Calculated properties

formula, symmetry, system, theory, remark, result, expt.
hexagonal FeMn5, P-62m, under +1.12% shear between [11-20] and [1-100], MEAM (force field), without LO-TO splitting, top optical phonon 238 cm-1, -
orthorhombic Al3GaN4, Amm2, biaxially strained by -1% in the (001) plane, DFT-r2SCAN, -, longest distance from Ga to its first shell of neighbours 1.942 Å; strain normal to the (001) plane 1.051 %, -
rhombohedral MoW, R3, -, DFT-PBEsol, -, density of states within about 0.2 eV of the Fermi level 0.430 states/eV per atom, -
orthorhombic strontium tin oxide, Imma, under +4.5% shear between [001] and [100], DFT-r2SCAN, -, mean distance to the nearest neighbour 2.146 Å; shortest distance from Sr to its first shell of neighbours 2.533 Å; longest distance from Sr to its first shell of neighbours 2.693 Å, -
MgTiRuIr, F-43m, -1% biaxial strain in the (111) plane, DFT-r2SCAN, -, lattice constant a 6.127 Å; density 10.56 g/cm³; mean distance to the nearest neighbour 2.640 Å; shortest distance from Ti to its first shell of neighbours 2.639 Å; longest distance from Ti to its first shell of neighbours 2.696 Å; strain normal to the (111) plane 0.918 %, -
tetragonal IrTi2, I4/mcm, with the lattice vectors of Zr2Ir, DFT-HSE06, -, density of states within about 0.2 eV of the Fermi level 0.862 states/eV per atom, -
CaGe3S4, Pm, -, DFT (LDA), -, volume 20.2 Å³/atom, -
Al2ScZn, F-43m, -, DFT-r2SCAN, -, energy of formation -0.16 eV/atom, -
monoclinic VCa3O4, P2/c, -, DFT-PBEsol, -, bulk modulus 132 GPa, -
tetragonal ZnMgS2, I-42d, -, LDA+U, -, volume 20.3 Å³/atom, -
1T-VS2, P-3m1, +2.4% uniaxial strain along [11-20], HSE06+D3(BJ), -, net moment 0.33 μB/atom, -
orthorhombic TaZn2N3, Cmc21, -, r2SCAN+D3(BJ)-ATM, -, energy of formation -0.70 eV/atom, -
rhombohedral Be4Cd2S5Se, R3m, -, DFT-PBEsol, -, volume 17.8 Å³/atom, -
cubic Al3Mn5, Im-3m, -, MACE-MPA-0 (machine-learned potential), -, bulk modulus 108 GPa, -
LaAg4Zn2, I4/mmm, -, DFT-HSE06, -, theoretical band gap 0.00 eV, -
tetragonal GaTiZr4, P4/mmm, -, DFT-r2SCAN, -, resistivity from phonons at 300 K (in the basal plane) 56.85 μΩ cm; resistivity from phonons at 300 K (along c) 130.2 μΩ cm; electron-phonon coupling constant λ 1.174; electrons' mean free path at 300 K 2.035 nm, -
TaSn3S5TeSe2, Pm, -, optB88-vdW, -, volume 25.9 Å³/atom, -
TaNbMn2, P4/mmm, -, r2SCAN+SOC, -, density of states within about 0.2 eV of the Fermi level 0.275 states/eV per atom, -
hexagonal CuAu, P-6m2, -, EAM (force field), -, volume 14.6 Å³/atom, CuAu (P4/mmm): volume = 14.39 Å³/atom (diffraction)
monoclinic BaSbAs, P21/m, -, r2SCAN+SOC, -, volume 32.9 Å³/atom, -
trigonal Pt3Ti2ZrSi3, P3m1, biaxially strained by -1% in the (0001) plane, DFT-r2SCAN, -, strain normal to the (0001) plane 0.809 %, -
orthorhombic TiAgNaRb2Se4, C222, -, DFT-r2SCAN, -, theoretical band gap 1.69 eV, -
orthorhombic Ni5Zr, Cmmm, with the lattice vectors of TiNi5, DFT-HSE06, -, lowest optical phonon at the zone centre (negative if imaginary) 160.2 cm⁻¹, -
Ag2CdGeSe2Te2, Fmm2, -, r2SCAN+rVV10, doubtful: it includes the strain energy of another functional's geometry, energy of formation -0.24 eV/atom, -
SrLaPt2As2, P-3m1, -, vdW-DF3-opt2, -, energy of formation -1.17 eV/atom, -
monoclinic Ga2CaSe2Te2, C2, -, PET-OMAD-S (machine-learned potential), -, shear modulus (Hill average) 7.44 GPa; Young's modulus (Hill average) 19.01 GPa; Poisson's ratio (Hill average) 0.277; longitudinal speed of sound in a polycrystal 2.218 km/s; transverse speed of sound in a polycrystal 1.232 km/s; elastic Debye temperature 133.5 K, -
monoclinic Zr3S3SeTe2, Cm, biaxially strained by +3% in the (001) plane, r2SCAN+D3(BJ), -, longest distance from Zr to its first shell of neighbours 2.975 Å; strain normal to the (001) plane -1.775 %, -
beta-TaNO, P21/c, -, DFT-PBEsol, -, volume 10.6 Å³/atom, volume = 10.66 Å³/atom (diffraction)
trigonal Mg2SrAsSb, P3m1, -, DFT-PBEsol, -, theoretical smallest direct gap 0.971 eV, -
trigonal Mo2Si, P-3m1, -, DFT (LDA), -, density of states within about 0.2 eV of the Fermi level 0.640 states/eV per atom; mean Fermi velocity 5.658 10⁵ m/s, -
monoclinic AlCdCuS3, Cm, biaxially strained by +2% in the (001) plane, DFT-r2SCAN, -, lowest optical phonon at the zone centre (negative if imaginary) 62.02 cm⁻¹, -
rhombohedral Al2In3P5, R3m, -, r2SCAN+D3(BJ)-ATM, -, mean electron mass 0.38 m_e, -